{"compound": "β-BH₄Na", "space_group": "No. 137", "method": "HSEsol", "calculated least direct gap [eV]": 7.42}
{"compound": "CuRbS₃Zr", "space_group": "No. 63", "method": "vdW-DF-cx", "calculated least direct gap [eV]": 0.59, "measured": "band gap = 1.44 eV (diffuse reflectance)"}